Benchmark for Heusler ScAu2In

### Volume
| source | value | notes |
|---|---|---|
| PET-OMAD-S (machine-learned potential) | 18.65 Å³/atom | calculated |
| DFT-r2SCAN | 19.12 Å³/atom | calculated |
| r2SCAN+rVV10 | 18.84 Å³/atom | calculated |
| DFT-PBEsol | 18.68 Å³/atom | calculated |
| DFT-PBE | 19.63 Å³/atom | calculated |
| PET-MAD-S 1.6 (machine-learned potential) | 19.28 Å³/atom | calculated |
| DFT (LDA) | 18.05 Å³/atom | calculated |
| lab | 18.73 Å³/atom | diffraction |

### Lattice constant a
| source | value | notes |
|---|---|---|
| DFT-PBEsol | 6.686 Å | calculated |
| DFT-r2SCAN | 6.745 Å | calculated |
| lab | 6.695 Å | polycrystal, powder X-ray diffraction |
| lab | 6.692 Å | diffraction |